First-principles data

Within PET-MAD-S 1.6 (machine-learned potential), Al4C2Sn in R3m is found to have a lowest q = 0 optical phonon frequency ν_opt (minus sign if imaginary) of 14.64 cm-1.

Within GGA-PBEsol, CdGeAs2 in Pmm2 is found to have a density of 5.510 g cm⁻³ and a mean nearest-neighbour distance of 2.515 Å. Experiment gives CdGeAs2 (chalcopyrite, I-42d) a density of 5.6 g/cm³ (298 K, crystalline).

Within r2SCAN+D3(BJ)-ATM, fluorite-type SrCl2 in Fm-3m (under biaxial strain of -1% in the (001) plane) is found to have a static relative permittivity of 7. Measurements on unstrained SrCl2 (Fm-3m) find a static permittivity of 9.19 (298 K).

HgZnSe2 in P3m1 (uniaxial strain ε = +1% along [0001]) was studied in MS2 (remark: doubtful: so small a gap may close between the k-points), where its calculated energy gap equals 0.1 eV.

Hf2GeO6 in Immm was studied in LDA, where its calculated energy gap equals 0.7 eV.

Mn2P in P-62m (FM ordering) was studied in GGA-PBE, where its average DOS within approximately ±0.2 eV of the Fermi level equals 0.885 states/eV per atom, its spin polarization around the Fermi energy equals 52.01 % and its maximum local spin moment equals 2.582 μB. Experiment gives Mn2P (hexagonal, P-62m) an ordered moment of 1.68 μB (for Mn, 4.2 K, Mn II site).

HgZnSSe in P3m1 (under biaxial strain of -0.5% in the (11-20) plane) was studied in PET-MAD-S 1.6 (machine-learned potential), where its V/N equals 24 Å³/atom.

Within GGA-PBEsol, a 2D sheet of VSe2 is found to have a conduction band minimum below the vacuum level of 5.5 eV.

Within PET-OMat-S (machine-learned potential), Cd8Se5Te3 in P3m1 (-2% biaxial strain in the (0001) plane) is found to have a V/N of 31 Å³/atom.

Within GGA-PBE, InGaTiAs3 in P3m1 is found to have a density of 4.852 g cm⁻³, a mean nearest-neighbour distance of 2.541 Å, a lattice parameter a of 4.154 Å, a c-axis lattice parameter of 10.47 Å and a mean distance between the titanium site and the 4 closest atoms of 2.536 Å.

MgZn5S6 in P3m1 (with the lattice vectors of CdZn5S6) was studied in GGA-PBEsol, where its calculated energy gap equals 2.1 eV.

PtPdGeSi in Pm was studied in PET-OMAD-S (machine-learned potential), where its V/N equals 15 Å³/atom.

Ba3Ti2SnO9 in Cmmm was studied in mBJ, where its electron band mass equals 2.27 m_e.

Within r²SCAN, AlGaN2 in Cm (remark: doubtful: it includes the strain energy of another functional's geometry) is found to have an enthalpy of formation of -1.1 eV per atom.

Within optB88-vdW, B2 ScCu is found to have an average DOS within approximately ±0.2 eV of the Fermi level of 0.689 states/eV per atom, an average electron speed at the Fermi level of 4.798 10⁵ m/s, a VRH shear modulus G of 39.37 GPa, a Hill Young's modulus EH of 103.4 GPa, a c11 of 131.2 GPa and a c12 of 72.95 GPa.

Within MACE-MPA-0 (machine-learned potential), Ge2GaSb3Se8 in C222 (remark: without LO-TO splitting) is found to have a highest phonon wavenumber at q = 0 (without LO–TO splitting) of 173 cm-1.

Sn5S8Se2 in P-3m1 (ordered P-3m1 structure with 20% unlike-atom pairs) was studied in MACE-MPA-0+D3(BJ) (machine-learned potential) (remark: without LO-TO splitting), where its highest phonon wavenumber at q = 0 (without LO–TO splitting) equals 344 cm-1.

Within PET-OMat-S (machine-learned potential), Au3Cd in Fm-3m is found to have a V/N of 19 Å³/atom. In the lab, Au3Cd (P4/mmm) shows a volume of 17.46 Å³/atom (diffraction).

Within PBE+D3(BJ), Al2S2Se in P-3m1 is found to have an electron band mass of 0.24 m_e.

HfTiV2O8 in P2 (under biaxial strain of -0.8% in the (001) plane) was studied in GGA-PBE, where its largest V–ligand distance in the first coordination shell equals 2.002 Å and its strain along the (001) plane normal equals 1.043 %.

Within GGA-PBE, Cu2Fe2AsSb in P4mm is found to have a V/N of 15 Å³/atom.

Within GW (G₀W₀@PBE), InAl2P3 in P3m1 (-3.6% biaxial strain in the (0001) plane) is found to have a calculated energy gap of 1.4 eV.

A 2D sheet of GaN was studied in r²SCAN, where its ionization potential (IP) equals 5.5 eV.

Within r²SCAN, W3MoSe6Te2 in P-6m2 (remark: doubtful: it includes the strain energy of another functional's geometry) is found to have an enthalpy of formation of -0.5 eV per atom.

Ta2O5 in I4/mmm was studied in GGA-PBE, where its V/N equals 19 Å³/atom. When Ta2O5 (Pmmm) is measured, the volume is 12.73 Å³/atom (diffraction).

In2NAs in P3m1 was studied in CHGNet 0.3.0 (machine-learned potential) (remark: doubtful: it relaxed to a cell whose proportions differ from the given one's by over 8%), where its V/N equals 22 Å³/atom.

Within r²SCAN, ScAlSb2 in P4/mmm is found to have an average DOS within approximately ±0.2 eV of the Fermi level of 0.353 states/eV per atom and an average electron speed at the Fermi level of 5.965 10⁵ m/s.

Within GGA-PBE, BePdF6 in R-3 (under biaxial strain of -1.2% in the (0001) plane) is found to have a harmonic mean of the directional hole effective masses of 3.208 m_e, a strain energy Es of 1.352 meV per atom and a ⟨σ∥⟩ (tension positive) of -1.048 GPa.

Within PET-OMat-S (machine-learned potential), ScInN2 in P-3m1 is found to have a c44 of 95.78 GPa.

Within PBEsol+D3(BJ), orthorhombic SiSe2 ((100) biaxial strain, ε∥ = +3%, ε⊥ = 0) is found to have an electron band mass of 0.77 m_e.

NaLiH2S2 in Pccm was studied in PET-OMat-S (machine-learned potential), where its V/N equals 19 Å³/atom.

Within GGA-PBE, RbCuTiN2 in P-4m2 (uniaxial strain ε = -0.75% along [001]) is found to have a calculated energy gap of 0.9 eV.